We ran PBEsol on Al2NP (space group Pmn2_1) (+1.5% isotropic strain within the (001) plane) (remark: doubtful: the gap is so narrow that the bands may be crossed or inverted) and found that its calculated minimum direct band gap is 0.124 eV.
When AlCaGaZn2 (space group I-4m2) is calculated with PBEsol+D3(BJ), the average DOS within approximately ±0.2 eV of the Fermi level is 0.334 states/eV per atom.
We ran r2SCAN on Hf3NbAl2C2 (space group P3m1) and found that its electron-phonon resistivity at 300 K is 26.2 μΩ-cm.
We ran HSE06 on LuO4P (space group P4/nbm) and found that its atomic volume is 10.5 A^3/atom. Experiment gives LuO4P (I41/amd) a volume of 11.40 Å³/atom (diffraction).
We ran r2SCAN+rVV10 on CaCl2-type O2Ru and found that its atomic volume is 10.4 A^3/atom. Experiment gives O2Ru (P42/mnm) a volume of 10.45 Å³/atom (diffraction).
We ran PET-OMat-S (machine-learned potential) on MgCd2Zn2Te5 (space group R3m) (remark: without LO-TO splitting) and found that its top zone-centre optical mode is 262 cm^-1.
We ran MACE-MPA-0 (machine-learned potential) on Cu8PdPt (space group P4/m) (at the lattice parameters of Ir8PdPt) and found that its lowest Γ-point phonon frequency excluding acoustic modes (imaginary reported as negative) is 75.07 cm^-1.
We ran HSE06 on CCsP (space group R3m) and found that its calculated energy band gap is 4.22 eV.
When 1T-PdSe2 (space group P-3m1) (at 1 GPa) is calculated with vdW-DF-C09, the average DOS within approximately ±0.2 eV of the Fermi level is 0.427 states/eV per atom and the average electron speed at the Fermi level is 5.814 10⁵ m/s.
When Cu3NaO2 (space group P2) is calculated with PBEsol, the calculated minimum direct band gap is 1.040 eV.
When ordered Cs0.5Rb0.5ZnI3 (space group Cm) is calculated with WC (remark: doubtful: it includes the strain energy of another functional's geometry), the energy of mixing ΔE_mix (reference states: CsZnI3 and RbZnI3, both in space group Cmc21) is 0.119 meV/atom.
When Zr3Al3Si2C4 (space group P-3m1) (on the lattice of Ti3Al3Si2C4) is calculated with LDA, the average DOS within approximately ±0.4 eV of the Fermi level is 0.295 states/eV per atom.
When AgCa6Pt (space group Amm2) is calculated with r2SCAN, the average DOS within approximately ±0.2 eV of the Fermi level is 0.722 states/eV per atom.
When CuFr2I6Mo (space group Fm-3m) (P = 1.5 GPa) is calculated with PBE0 (remark: not the ground state; doubtful: the step to a band edge, which was taken from another method's bands, may not hold here), the calculated energy band gap is 1.98 eV.
We ran PBEsol on MgPtP (space group P-6m2) and found that its K0 is 109 GPa.
When CdMg4O6Zn (space group C2/m) is calculated with PBEsol, the directionally averaged hole effective mass (harmonic mean) is 1.018 mₑ, the Hill shear modulus is 84.36 GPa, the VRH Young's modulus is 214.6 GPa, the highest Γ-point phonon frequency of the simulation cell is 603.0 cm^-1, the energy of mixing ΔE_mix (reference states: Mg2CdO3 and Mg2ZnO3, both in space group P-3m1) is 17.88 meV/atom and the VRH Poisson's ratio is 0.272.
When Ca2AgIn (space group Fm-3m) is calculated with SevenNet-0 (machine-learned potential), the longitudinal sound speed in the polycrystalline material is 3.495 km/s, the transverse elastic wave velocity in the polycrystal is 1.734 km/s and the Debye temperature from elastic constants is 191.9 K.
We ran LDA on As4SSe2 (space group R-3m) (P = 1.5 GPa) and found that its atomic volume is 20.2 A^3/atom.
When GeO4Zr (space group Cmmm) (-1.5% isotropic strain within the (001) plane) is calculated with DD-PBE0, the calculated energy band gap is 3.64 eV.
We ran AM05 on LiO8 (space group C2) and found that its average DOS within approximately ±0.2 eV of the Fermi level is 0.296 states/eV per atom.
When CaLa2NPt (space group P4/mmm) is calculated with WC, the calculated energy band gap is 0.00 eV.
We ran r2SCAN on ilmenite-type NaNbO3 (remark: without LO-TO splitting) and found that its top zone-centre optical mode is 795 cm^-1.
We ran HSE06 on ordered AuIn0.5Ga0.5S2 (space group I-4) and found that its calculated minimum direct band gap is 0.676 eV and its directionally averaged hole effective mass (harmonic mean) is 0.282 mₑ.
When Ag4CoNi (space group P4/mmm) is calculated with r2SCAN (remark: without LO-TO splitting), the top zone-centre optical mode is 217 cm^-1.